formula & space group & case & functional & remark & result & experiment \\
\hline
rhombohedral KLaIn$_2$Cl$_6$ & #146 & neutral hydrogen interstitial ($\mathrm{H_{i}}$), periodic cell with 30 atoms & HISS & - & theoretical maximum gap around the Fermi energy 1.951 eV; theoretical HOMO-LUMO gap 1.892 eV; cell spin magnetic moment 1 μ_B; highest spin magnetic moment among all atomic sites 0.115 μ_B & - \\
BaCrSeO6 & C2 & neutral O vacancy (site 3 of 3), 27-atom cell & DFT-HSE06 & - & theoretical maximum gap around the Fermi energy 2.166 eV; theoretical HOMO-LUMO gap 2.166 eV; cell spin magnetic moment 4 μ_B; highest spin magnetic moment among all atomic sites 2.024 μ_B & - \\
monoclinic Ga$_7$SeN$_8$ & #8 & two dopants in close proximity & DFT-HSE06 & - & theoretical maximum gap around the Fermi energy 1.988 eV; theoretical HOMO-LUMO gap 1.988 eV; pair binding energy (negative = bound) -1.234 eV & - \\
rhombohedral In$_2$Al$_5$P$_2$As$_5$ & #160 & sulfur substituting for arsenic (SAs) (site 1 of 5), substitution level 1/20 & DFT-HSE06 & - & theoretical maximum gap around the Fermi energy 1.090 eV; theoretical HOMO-LUMO gap 0.000 eV & - \\
Sb2Se2Te & R-3m & - & HSEsol & - & theoretical maximum gap around the Fermi energy 0.673 eV; theoretical HOMO-LUMO gap 0.673 eV & - \\
K2TlSbCl6 & R3 & - & RS-DDH & - & theoretical maximum gap around the Fermi energy 4.324 eV; theoretical HOMO-LUMO gap 4.324 eV & - \\
Sc2In3GaN6 & C2/m & neutral In vacancy (site 2 of 2), 36-atom cell & DD-PBE0 & doubtful: the cells may differ in a second way, such as a distortion that only some of them made, so their differences needn't come from the stated change & theoretical maximum gap around the Fermi energy 1.060 eV; theoretical HOMO-LUMO gap 0.000 eV & - \\
rhombohedral Sc$_5$In$_3$N$_8$ & #160 & lead substituting for indium (PbIn) (site 1 of 3), substitution level 1/9 & DFT-r2SCAN & - & theoretical maximum gap around the Fermi energy 0.772 eV; theoretical HOMO-LUMO gap 0.000 eV & - \\
triclinic CuWO$_4$ & - & bismuth substituting for copper (BiCu), substitution level 1/4 & PBE0 & not the ground state; doubtful & theoretical maximum gap around the Fermi energy 1.706 eV & undoped CuWO4 (P-1): band gap 2.25 eV \\
monoclinic SnGeTe$_2$ & #5 & neutral tin vacancy (VSn) (site 1 of 3), periodic cell with 36 atoms & DFT-HSE06 & - & theoretical maximum gap around the Fermi energy 0.573 eV; theoretical HOMO-LUMO gap 0.000 eV & - \\
monoclinic K$_2$H$_2$MnOF$_5$ & #11 & phosphorus substituting for oxygen (PO), substitution level 1/4 & DFT-HSE06 & not the ground state & theoretical maximum gap around the Fermi energy 2.925 eV; theoretical HOMO-LUMO gap 2.925 eV; cell spin magnetic moment 17 μ_B; highest spin magnetic moment among all atomic sites 3.464 μ_B & - \\
RuAl2 & Fddd & Tl substituting for Al, 25% Tl & MN12-L & - & theoretical maximum gap around the Fermi energy 0.246 eV; theoretical HOMO-LUMO gap 0.246 eV & undoped RuAl2 (Fddd): band gap 0.3 eV (polycrystal, 95% dense, Arrhenius fit of resistivity above 500 K) \\